compound, symmetry, case, method, remark, EA [eV], experiment
MoSSe, P-3m1, "sheet, 1 layer", PBE+D3(BJ), doubtful, 4.3, -
AsSbBrCl2I3, -, sheet, PBE0@PBE, doubtful, 3.3, -
CsCaBr3, P63/mmc, "(10-10) surface, 6.7 Å film", PBE0@PBE, -, 0.7, -
InGa4As5(100), No. 82, 9.1 Å thick film, hybrid DFT (HSE06), -, 3.9, -
InAlGa2P4(010), No. 8, 9.9 Å thick film, DFT-PBEsol, -, 4.0, -
CaV2O6, C2/m, "(110) surface, 10.4 Å film", DFT (r2SCAN), -, 4.8, -
hafnium titanate, -, "(100)-cut slab, t ≈ 8 Å, outermost O atoms replaced with Se", hybrid DFT (HSE06), -, 3.9, -
Ti2PtPdSi2(100), No. 31, 3.8 Å thick film, DFT-PBEsol, -, 4.4, -
HgP4, P21/c, "(010) surface, 15.6 Å film", DFT-PBEsol, -, 4.5, -
SnSiO4, P-421m, "(100) surface, 4.5 Å film", DFT-PBEsol, -, 5.4, -
SnSi3, P2/m, "(100) surface, 5.7 Å film, hydrogen-capped", SCAN, -, 3.5, -
Mg3ZnO4, -, "(100)-cut slab, t ≈ 8 Å, outermost Mg atoms replaced with Sn", DFT-PBE, -, 3.1, -
Zn5Se4Te(100), No. 119, 8.3 Å thick film, DFT (LDA), -, 3.9, -
stishovite (SiO2), P42/mnm, "(001) surface, 6.7 Å film", RPBE, -, 4.5, "SiO2 (amorphous): electron affinity 0.9 eV (300 K, approximate)"
sodium zinc antimonide(100), No. 129, 11.0 Å thick film, RPBE, -, 3.1, -
Cu2InAlSe4(11-20), No. 164, 9.9 Å thick film, DFT (LDA), -, 5.1, -
Sn4TeS3Se4, No. 156, "two-dimensional crystal, 2 ML", r2SCAN+D3(BJ), doubtful, 5.3, -
galena (PbS), Fm-3m, "(001) surface, 12.0 Å film", HSEsol, -, 3.1, PbS (Fm-3m): electron affinity 4.6 eV (300 K)
GeSi2N4, P21/m, "(100) surface, 13.5 Å film", HSE06@PBE, -, 5.1, -
β-gallium monoselenide, No. 194, "two-dimensional crystal, 1L", DFT (LDA), -, 4.0, GaSe (phase not stated): electron affinity 3.35 eV
CdSe, P63/mmc, "(11-20) surface, 8.1 Å film", DFT-PBE, -, 4.9, CdSe (P63mc): electron affinity 4.95 eV (approximate value)
caesium magnesium chloride(10-10), No. 194, 18.7 Å thick film, DFT (LDA), -, 0.8, -
Cr2Si2Te5S, -, sheet, rSCAN, doubtful, 4.7, -
wurtzite gallium mononitride(10-10), No. 186, 11.2 Å thick film, HSE06@PBE, -, 3.9, "electron affinity 4.06 eV ((10-10) face, scanning tunnelling spectroscopy in vacuum)"